Task: estimate the HSE06 result for the LaNi2Al5 (010) surface [No. 71] (slab thickness = 7.0 Å).
Answer: density of states within about 0.2 eV of the Fermi level 0.418 states/eV per atom

Q: What does HSE06 give for the TaFe2Pt (100) surface [No. 119] (slab thickness = 5.6 Å)?
A: The net magnetic moment is 1.31 μB/atom.

Task: estimate the LDA result for H_N in MoN [No. 156] (1/18 substitution) (remark: doubtful: it includes the strain energy of another functional's geometry).
Answer: substitution energy 0.91 eV

Q: What does optB86b-vdW give for neutral V_N (site 6 of 6) in Sc2GaAl3N6 [No. 156] (48-atom supercell, elemental reference states) (remark: doubtful: it includes the strain energy of another functional's geometry)?
A: The formation energy is 4.22 eV.

Task: estimate the rigid-ion Morse (force field) result for coesite (SiO2) [No. 15].
Answer: volume 11.6 Å³/atom
When it is measured, the volume is 11.39 Å³/atom (diffraction).

Q: What does r2SCAN+rVV10 give for neutral S_Cl in Mn2SCl2 [No. 12] (30 atoms/cell)?
A: The net spin moment of the cell is 1 μB and the largest spin moment on one atom is 4.471 μB.

Task: estimate the r²SCAN result for a neutral B vacancy in SrCo3B2 [P6/mmm] (36-atom cell).
Answer: density of states within about 0.4 eV of the Fermi level 0.486 states/eV per atom

Task: estimate the DD-r2SCANH result for neutral V_Th in ThTa2O7 [No. 2] (40 atoms/cell).
Answer: calculated gap between filled and empty levels 2.423 eV, net spin moment of the cell 2 μB and largest spin moment on one atom 0.745 μB